compound, space group, system, theory, remark, result, experimental value
intermetallic CaMgPd, Pnma, -, r2SCAN, -, width of the hyperbolic range of photon energy 0.00 eV; chroma C* 11; lightness L* 86.8; redness a* -1; yellowness b* 11; least plasma energy over polarisations 4.21 eV, -
Lu2O3, Ia-3, -, r2SCANh, -, volume 13.9 Å³ per atom, volume = 14.04 Å³/atom (diffraction)
intermetallic KPd2In3, Cmcm, -, linear response in r2SCAN, -, "electron-phonon coupling λ in r2SCAN, with any correction for spin-orbit coupling 0.42", -
pyrite-type MgSe2, -, -, HSE06, -, lattice thermal conductivity along a at 300 K by the Boltzmann equation in HSE06 6.40 W/(m K); lattice thermal conductivity along b at 300 K by the Boltzmann equation in HSE06 6.40 W/(m K); lattice thermal conductivity along c at 300 K by the Boltzmann equation in HSE06 6.40 W/(m K); free path beyond which half of the heat is carried at 300 K by the Boltzmann equation in HSE06 36.0 nm; mean lattice thermal conductivity with one isotope of each element at 300 K by the Boltzmann equation in HSE06 6.81 W/(m K); share of the heat-carrying phonons' scattering that is by four-phonon collisions in HSE06 at 300 K 8.9 %, -
BiCdO3 (bismuth cadmium oxide), R3, -, "r2SCAN, an upper bound", -, depth of the polar well 53.4 meV per atom, -
hexagonal BaTiO3, P63/mmc, -, "Meep, on r2SCAN with the gap of HSE06", -, efficiency of a flat lens's zone at 633 nm 43.7 %, -
NaMnTiTe4 (sodium manganese titanium telluride), Pm, -, r2SCAN, -, volume 30.3 Å³ per atom, -
YZnPO, R-3m, "temperature: 300, mass of: Y, mass: 140.9", "Boltzmann equation in the hybrid HSE06, with Y's mass set to 140.9", -, "share of the lattice thermal conductivity that is tunnelling between modes at 300 K by the Boltzmann equation in HSE06, with one element's mass changed 2.80 %; share of the heat-carrying phonons' scattering that is by four-phonon collisions at 300 K by the Boltzmann equation in HSE06, with one element's mass changed 6.0 %; free path beyond which half of the heat is carried at 300 K by the Boltzmann equation in HSE06, with one element's mass changed 51.1 nm; lattice thermal conductivity along a at 300 K by the Boltzmann equation in HSE06, with one element's mass changed 8.14 W/(m K); lattice thermal conductivity along b at 300 K by the Boltzmann equation in HSE06, with one element's mass changed 8.14 W/(m K); lattice thermal conductivity along c at 300 K by the Boltzmann equation in HSE06, with one element's mass changed 4.99 W/(m K)", -
LiTiSi2O6 clinopyroxene, C2/c, -, r2SCAN, -, volume 10.6 Å³ per atom, -
ordered Cd0.75Zn0.25O, Pmn21, -, r2SCAN, -, lattice thermal conductivity along a at 300 K by the Boltzmann equation in r2SCAN 6.54 W/(m K); lattice thermal conductivity along b at 300 K by the Boltzmann equation in r2SCAN 5.63 W/(m K); lattice thermal conductivity along c at 300 K by the Boltzmann equation in r2SCAN 8.20 W/(m K); free path beyond which half of the heat is carried at 300 K by the Boltzmann equation in r2SCAN 27.2 nm; mean lattice thermal conductivity with one isotope of each element at 300 K by the Boltzmann equation in r2SCAN 6.98 W/(m K); share of the heat-carrying phonons' scattering that is by four-phonon collisions at 300 K by the Boltzmann equation in r2SCAN 15.4 %, -
Cu2ZrSe3 (copper zirconium selenide), C2/m, -, "HSE06, with r2SCAN's spin-orbit correction", -, calculated band gap in the photodiode 0.96 eV, -
SrCoSi (strontium cobalt silicide), P4/nmm, -, PBEsol, -, phonon-limited resistivity at 300 K 19.1 μΩ cm, -
Bi3SbO7, P-1, -, G0W0 from r2SCAN, -, "calculated excess of the least direct gap over the band gap by G0W0, before the exciton 0.10 eV", -
KNd2S3 (potassium neodymium sulfide), P63/mmc, -, r2SCAN, 4f moments left out, magnetic moment 0.00 μB per atom, -
YSiB, P-6m2, -, r2SCAN, -, formation energy -0.71 eV per atom, -
ZnMnCl4 (zinc manganese chloride), P21/c, (011) surface, r2SCAN+U+rVV10, -, ionization energy 7.21 eV, -
CeRh2Si (cerium rhodium silicide), Cmcm, -, r2SCAN, -, volume 18.2 Å³ per atom, volume = 18.22 Å³/atom (diffraction)
MgGeTeO6, P-31c, -, r2SCAN, -, density 5.47 g/cm³; energy above competing phases -3 meV/atom; cohesive energy 4.56 eV/atom, -
LuCuO2, R-3m, element: Cu, harmonic phonons in HSE06 (as a correction to r2SCAN's), -, "lowest optical phonon at Γ (negative if imaginary) by HSE06 115 cm⁻¹; highest phonon at Γ without the LO shift by HSE06 683 cm⁻¹; lowest phonon among the waves that double the cell (negative if imaginary) by HSE06 31 cm⁻¹; most imaginary phonon (negative, or 0 if there is none) by HSE06 0 cm⁻¹; top of the phonon spectrum by HSE06 736 cm⁻¹; mean phonon frequency by HSE06 297 cm⁻¹", -
BiNi2BP2O10, P21/m, -, r2SCAN+U, -, density 5.39 g/cm³; energy above competing phases -6 meV/atom, "BiNi2BP2O10 (phase not stated): density = 5.37 g/cm³ (single crystal, calculated from X-ray cell)"
BaGeTeO6, P-6c2, -, r2SCAN, -, lattice thermal conductivity along a at 300 K by the Boltzmann equation in r2SCAN 11.78 W/(m K); lattice thermal conductivity along b at 300 K by the Boltzmann equation in r2SCAN 11.78 W/(m K); lattice thermal conductivity along c at 300 K by the Boltzmann equation in r2SCAN 5.85 W/(m K); free path beyond which half of the heat is carried at 300 K by the Boltzmann equation in r2SCAN 37.2 nm; mean lattice thermal conductivity with one isotope of each element at 300 K by the Boltzmann equation in r2SCAN 9.99 W/(m K); share of the heat-carrying phonons' scattering that is by four-phonon collisions at 300 K by the Boltzmann equation in r2SCAN 3.6 %, -
Sc2GaP (scandium gallium phosphide), Cmcm, -, r2SCAN+rVV10, "without scattering by electrons; metallic, and in good metals electrons carry most of the heat; the lattice part leaves out scattering by electrons, so may be too high", lattice thermal conductivity along a at 300 K by the Boltzmann equation in r2SCAN 14.48 W/(m K); lattice thermal conductivity along b at 300 K by the Boltzmann equation in r2SCAN 5.10 W/(m K); lattice thermal conductivity along c at 300 K by the Boltzmann equation in r2SCAN 16.90 W/(m K); mean lattice thermal conductivity with one isotope of each element at 300 K by the Boltzmann equation in r2SCAN 12.26 W/(m K); lattice thermal conductivity in its best direction at 300 K by the Boltzmann equation in r2SCAN 16.90 W/(m K), -
BaSb2O6, P-31m, -, HSE06, -, formation energy -1.93 eV per atom, -
MgVO3, Cmcm, -, r2SCAN+U, without LO-TO splitting, highest zone-center phonon 993 cm⁻¹, -
ordered BaHf0.5Ti0.5O3, Fm-3m, -, "Meep, on r2SCAN with the gap of HSE06", -, efficiency of a flat lens's zone at 633 nm 36.9 %, -
Zr2P3S, P4mm, -, r2SCAN, -, density 5.01 g/cm³; energy above competing phases 37 meV/atom; cohesive energy 5.32 eV/atom; states at Fermi level 0.18 per eV per atom, -
CdSnI4 (cadmium tin iodide), R-3m, -, HSE06+D3, -, magnetic moment 0.00 μB per atom, -
SnO(SO4), C2/c, -, HSE06, -, calculated band gap 5.03 eV, -
CsTlTe5, Cmcm, -, "AMSET without the carriers' screening of phonons (r2SCAN's bands fitted to HSE06's, with spin-orbit coupling)", -, mobility of electrons at 600 K by AMSET 18 cm²/(V s); peak power factor with electrons at 600 K by AMSET 17.1 μW/(cm K²); Seebeck coefficient with 10¹⁹ electrons per cm³ at 600 K by AMSET -404 μV/K; peak figure of merit with electrons at 600 K for an assumed lattice 0.62; mobility of electrons at 600 K by AMSET along the second-best axis 17 cm²/(V s); rate at which polar phonons scatter electrons in the pure crystal at 600 K 192.1 per ps, -
rock-salt TmS, -, -, r2SCAN, -, formation energy -2.21 eV per atom, -
ordered MgGeAs1.5P0.5, C2, -, r2SCAN, without LO-TO splitting, highest zone-center phonon 363 cm⁻¹, -
SmIO5, C2/c, -, r2SCAN+rVV10, -, volume 14.2 Å³ per atom, -